{"compound": "Ba2CaWO6", "space_group": "Fm-3m", "system": "(110) surface, 5.9 Å film", "method": "HISS+SOC", "calculated E_gap [eV]": 4.40, "measured": "bulk Ba2CaWO6 (I4/m): band gap = 3.6 eV (powder, diffuse reflectance)"}
{"compound": "La2Ni3Ge", "space_group": "#187", "method": "HSE06", "calculated E_gap [eV]": 0.00}
{"compound": "Ti2SeS5", "space_group": "#6", "method": "HSE06+D3", "calculated E_gap [eV]": 1.09}
{"compound": "ScPdGa", "space_group": "#62", "system": "(001) surface, 3.7 Å film", "method": "PBEsol", "calculated E_gap [eV]": 0.00}
{"compound": "scandium(III) sulfide", "space_group": "#70", "system": "(010) surface, 7.7 Å film", "method": "HSE06", "calculated E_gap [eV]": 2.17, "measured": "bulk Sc2S3 (Fddd): band gap = 2.8 eV"}
{"compound": "silicon monotelluride", "space_group": "#36", "method": "r2SCAN+D3(BJ)", "calculated E_gap [eV]": 0.67, "measured": "SiTe (amorphous): optical gap = 1.24 eV (mobility edge to mobility edge transition, pump-probe reflectivity)"}
{"compound": "K2MgSnTe4", "space_group": "#121", "system": "(100) surface, 4.3 Å film", "method": "GW (G₀W₀@r2SCAN)", "calculated E_gap [eV]": 4.30}
{"compound": "Al3SbAs2", "space_group": "Cmcm", "method": "HSE06", "calculated E_gap [eV]": 0.00}
{"compound": "HgTlCl", "space_group": "P4/nmm", "system": "(100) surface, 4.4 Å film", "method": "HSE06", "calculated E_gap [eV]": 3.34}
{"compound": "BiSbOS2", "space_group": "#36", "method": "HSE06", "calculated E_gap [eV]": 1.52}
{"compound": "BeSnSb2", "space_group": "I-42d", "method": "GW (G₀W₀@r2SCAN)", "calculated E_gap [eV]": 0.55}
{"compound": "CaAuInGa", "space_group": "#12", "method": "PBEsol", "calculated E_gap [eV]": 0.00}
{"compound": "Cd8Mg2SeSTe8", "space_group": "#1", "method": "AM05", "calculated E_gap [eV]": 0.92}
{"compound": "TiCuB", "space_group": "#63", "system": "(001) surface, 7.5 Å film", "method": "MS1", "calculated E_gap [eV]": 0.00}
{"compound": "BaRuRhP2", "space_group": "#119", "system": "(100) surface, 4.0 Å film", "method": "HSE06", "calculated E_gap [eV]": 0.00}
{"compound": "CrIr", "space_group": "#187", "method": "HSE06", "calculated E_gap [eV]": 0.00}